HSE12 run on MgHgSe2 in I-42d, (110) surface, 6.4 Å film finished: computed energy gap = 2.7 eV
GGA-PBEsol run on Ba8ZnGa2 in C2/m, no. 12 finished: computed energy gap = 0.0 eV
optB86b-vdW run on Cu3Pd3In2SnSb in Pm, no. 6 finished: computed energy gap = 0.0 eV
GGA-PBEsol run on Mn3Ga2Al2, film with its surfaces parallel to the (100) planes, about 8 Å thick (on the ordered crystal's own axes), with Sn for the outermost Al finished: computed energy gap = 0.0 eV
GGA-PBEsol run on Zr4VMo5Ir2 in Amm2, no. 38 finished: computed energy gap = 0.0 eV
SG4 run on FeCuTi4Si4 in Cm, no. 8 finished: computed energy gap = 0.0 eV
GGA-PBEsol run on Ga5NP4(100) surface in Imm2, no. 44, 7.4 Å film finished: computed energy gap = 1.4 eV
SOGGA11-X run on SrTaNO2 in Ima2, no. 46 finished: computed energy gap = 3.5 eV; vs expt.: SrTaNO2 (tetragonal perovskite, I4/mcm): band gap = 2.1 eV (powder, diffuse reflectance)
DFT-LDA run on Zr4TeSSe6 in Pm finished: computed energy gap = 0.0 eV
PBEsol+SOC run on CrAl(110) surface in Imma, no. 74, 6.1 Å film (remark: doubtful) finished: computed energy gap = 0.0 eV
B1WC run on Pb4SeTe3 in Cmmm, no. 65 finished: computed energy gap = 1.0 eV
HSE run on InGa3BP5 in R3m, no. 160 finished: computed energy gap = 0.9 eV
HSE run on Cd3Zn2Te5 in I-4m2, (100) surface, 4.5 Å film finished: computed energy gap = 2.8 eV; vs expt.: Zn0.40Cd0.60Te (alloy, F-43m): band gap = 1.84 eV (film, 4.5 K, exciton photoluminescence plus binding energy)
HSEsol run on Sc2Se2Te(100) surface in Immm, no. 71, 3.9 Å film finished: computed energy gap = 2.0 eV
DFT-LDA run on MoFe2Pt3(110) surface in P4/mmm, no. 123, 5.7 Å film finished: computed energy gap = 0.0 eV
r²SCAN run on Zr6FeCo5(010) surface in Cmmm, no. 65, 20.0 Å film finished: computed energy gap = 0.0 eV
HSE run on δ′-dititanium nitride(101) surface, 7.4 Å film finished: computed energy gap = 0.0 eV
DD-RSH-CAM run on Ba3SrMg2Si4O14 in Cm, no. 8 finished: computed energy gap = 8.5 eV
HSE run on Au4Cu2Li2Zn in C2/m finished: computed energy gap = 0.0 eV
r²SCAN run on TaGa2Al, film with its surfaces parallel to the (100) planes, about 11 Å thick ({110} on the underlying tetragonal axes) finished: computed energy gap = 0.0 eV
HISS run on Cs2ReFBr5 in I4mm, (100) surface, 14.9 Å film (remark: not the ground state) finished: computed energy gap = 3.5 eV
HSE run on FePtCu2 in I-4m2, (100) surface, 3.7 Å film finished: computed energy gap = 0.0 eV
HISS run on Mg4Pt2GaGe, film with its surfaces parallel to the (11-20) planes, about 11 Å thick (on the ordered crystal's own axes), with Cd for the outermost Mg finished: computed energy gap = 0.0 eV
r²SCAN run on VRh8 in I4/mmm, no. 139 finished: computed energy gap = 0.0 eV